Simulation summary

Task: estimate the r²SCAN result for the (111) bixbyite neodymium oxide surface (remark: 4f levels left out).
Answer: ionization potential 5.3 eV

Task: estimate the r²SCAN+rVV10 result for thallium(I) trithiocarbonate (Tl2CS3) in Cmcm.
Answer: magnetic moment per atom 0.0 μ_B/atom

Q: What does r²SCAN+rVV10, against HSE06's band edges give for As on Se's site in LiNdSe2 in R-3m (remark: 4f levels left out)?
A: The EA − EV of the dopant is 0.76 eV and the depth of the defect's deepest level from the nearer band edge is 0.76 eV.

Task: estimate the r²SCAN result for lead dioxide (PbO2) in Pbcn.
Answer: shear elastic modulus 48 GPa and Young's modulus E 129 GPa

Task: estimate the r²SCAN result for Cu2CdSiS4 in Pmn2_1.
Answer: enthalpy of formation -0.6 eV atom⁻¹

Q: What does r²SCAN give for Ti5S8 in C2/m?
A: The magnetic moment per atom is 0.0 μ_B/atom.

Q: What does r²SCAN give for Y2BeAl2O7 in P-421m?
A: The average volume per atom is 12 Å³ per atom.

Q: What does r²SCAN give for Ba2Fe2OSe2F2 in I4/mmm?
A: The bulk modulus is 69 GPa.

Task: estimate the r²SCAN result for Y2(CN2)3 in R-3c.
Answer: shear elastic modulus 22 GPa and Young's modulus E 61 GPa

Q: What does r²SCAN give for Sc10Zr5Ru10Ag9Si in I4?
A: The average volume per atom is 18 Å³ per atom.

Task: estimate the r²SCAN result for RbKBa5Nb8O26 in P4/mmm.
Answer: bulk modulus 67 GPa

Q: What does r²SCAN+rVV10 give for KY3S5 in Cmcm?
A: The magnetic moment per atom is 0.0 μ_B/atom.

Task: estimate the r²SCAN+rVV10 result for K3TlLa4Se8 in R-3m.
Answer: enthalpy of formation -2.0 eV atom⁻¹

Task: estimate the r²SCAN result for TiFe24Zn7 in Cm.
Answer: mass per unit volume 7.77 g/cm³, energy relative to the most stable decomposition products 38 meV per atom, cohesive energy per atom 3.96 eV atom⁻¹ and DOS(EF) 0.62 per eV per atom

Q: What does r²SCAN+rVV10 give for Mg3Be4Te7 in C2?
A: The mass per unit volume is 4.46 g/cm³, the energy relative to the most stable decomposition products is 42 meV per atom and the cohesive energy per atom is 3.41 eV atom⁻¹.

Task: estimate the G0W0@r²SCAN result for LaSiO2N in C2/c.
Answer: quasi-particle gap from single-shot GW 6.54 eV

Q: What does r²SCAN+rVV10 give for TlInUS3 in Cmcm?
A: The average volume per atom is 28 Å³ per atom.

Q: What does r²SCAN give for Zr24SbO47 in P1?
A: The mass per unit volume is 5.89 g/cm³ and the cohesive energy per atom is 7.37 eV atom⁻¹.

Q: What does r²SCAN+U give for La23GdCu7AuO48 in P1?
A: The enthalpy of formation is -3.0 eV atom⁻¹.

Task: estimate the r²SCAN+rVV10 result for Hf3Ru4Bi in Im-3m.
Answer: shear elastic modulus 67 GPa and Young's modulus E 180 GPa

Task: estimate the a learned potential, on slabs that it relaxed and DFT didn't result for Ca3Ho3MnBi2 in P-62m (face: (0 0 1)).
Answer: Wulff-averaged surface energy from slabs optimized by a machine learning interatomic potential without DFT relaxation 0.82 J m⁻², Wulff area fraction of the main facet family from slabs relaxed with a machine-learning potential but not with DFT 38 %, flatness of the Wulff construction from slabs optimized with a machine-learned interatomic potential and not with DFT 1, Wulff shape elongation (MLIP-relaxed slabs, no DFT relaxation) 1.15, Wulff shape sphericity (MLIP-relaxed slabs, no DFT relaxation) 0.95 and Wulff area fraction of {001} from slabs relaxed with a machine-learned potential and not with DFT 7 %

Task: estimate the an estimate of Ce³⁺'s light (r²SCAN+U ΔSCF and a learned potential's force constants, scaled to measurement) result for yttrium oxyiodide (YOI) in P4/nmm.
Answer: estimated Eem (Ce³⁺, 5d→4f) 3.06 eV

Q: What does r²SCAN give for V8O7 in Fm-3m (no spin)?
A: The theoretical bandgap is 0.0 eV.

Task: estimate the GLLB-SC result for (NH4)2C2O4·H2O in P2_12_12.
Answer: theoretical Eg,dir − Eg (GLLB-SC) 0.00 eV